ordered Ta$_{0.5}$Nb$_{0.5}$C in P4/mmm, tetragonal, (110) facet, 8.9 Å thick film
functional: r2SCAN+D3(BJ)
E$_{vac}$ − E$_{F}$: 3.45 eV

W, (111)-oriented film, roughly 7 angstroms thick
functional: PBEsol
E$_{vac}$ − E$_{F}$: 4.35 eV

C in Fmmm, orthorhombic, 2D sheet, 2 layers thick
functional: rev-vdW-DF2
E$_{vac}$ − E$_{F}$: 4.46 eV
observed: C (P63/mmc): work function = 4.8 eV (film, 7 layers, Kelvin probe force microscopy in ultra-high vacuum)

CsCl-type LiAg in Pm-3m, (110) surface, 11.2 Å film
functional: revPBE
E$_{vac}$ − E$_{F}$: 3.17 eV

B2 TiZn in Pm-3m, (110) surface, 10.9 Å film
functional: PBEsol
E$_{vac}$ − E$_{F}$: 4.32 eV

GaAl$_{5}$ in C2/m, monoclinic, (100) facet, 6.0 Å thick film
functional: PBE
E$_{vac}$ − E$_{F}$: 4.21 eV

orthorhombic PtSi in Pnma, orthorhombic, (001) facet, 11.8 Å thick film
functional: PBEsol
E$_{vac}$ − E$_{F}$: 4.77 eV
observed: PtSi (Pnma): work function = 5.4 eV (approximate mid-value of reported values)

Li2AuGa in F-43m, (110) surface, 6.5 Å film
functional: r²SCAN
E$_{vac}$ − E$_{F}$: 3.75 eV